Calculated properties

When CdCl2-type CoCl2 in R-3m is calculated with PBE+U, the V/N is 25 Å³ per atom. Experiment gives it a volume of 21.09 Å³/atom (diffraction).

When thallium vanadium sulfide in I$\bar{4}$3m is calculated with vdW-DF2, the V/N is 31 Å³ per atom. As measured, it has a volume of 26.41 Å³/atom (diffraction).

We ran AM05 on tephroite (manganese(II) orthosilicate) and found that its V/N is 11 Å³ per atom. In experiments on Mn2SiO4 (Pnma), the volume is 11.62 Å³/atom (diffraction).

When iron pyroborate in P$\bar{1}$ is calculated with LAK, the V/N is 10 Å³ per atom.

We ran MS2 on antifluorite dirubidium oxide in Fm$\bar{3}$m and found that its V/N is 25 Å³ per atom. As measured, it has a volume of 25.52 Å³/atom (diffraction).

We ran PBE+U on barium nickel tantalate in P$\bar{3}$m1 and found that its V/N is 14 Å³ per atom. Measurements on Ba3NiTa2O9 (P-3m1) find a volume of 13.53 Å³/atom (diffraction).

We ran PET-OMATPES (a learned potential that was trained on r2SCAN), at its own relaxed structure and not DFT's on molybdenum pentafluoride in C2/m and found that its V/N is 14 Å³ per atom. Experimentally, it has a volume of 14.65 Å³/atom (diffraction).

When Pb$_{7}$Bi$_{4}$Se$_{13}$ in C2/m is calculated with optB88-vdW, the V/N is 30 Å³ per atom. In the lab, Pb7Bi4Se13 (C2/m) shows a volume of 28.43 Å³/atom (100 K, diffraction).

We ran PBE0 on cubic barium tin oxide in Pm$\bar{3}$m and found that its V/N is 14 Å³ per atom. Experiment gives it a volume of 13.87 Å³/atom (diffraction).

When half-Heusler TiPtSn is calculated with optB88-vdW, the V/N is 20 Å³ per atom. Experimentally, TiPtSn (F-43m) has a volume of 19.48 Å³/atom (diffraction).

We ran revPBE+D3 on farringtonite tribasic magnesium phosphate and found that its V/N is 12 Å³ per atom. In experiments on it, the volume is 12.18 Å³/atom (diffraction).

When tricobalt tetraoxide in Fd$\bar{3}$m is calculated with RPBE, the V/N is 10 Å³ per atom. Experiment gives it a volume of 9.43 Å³/atom (301 K, diffraction).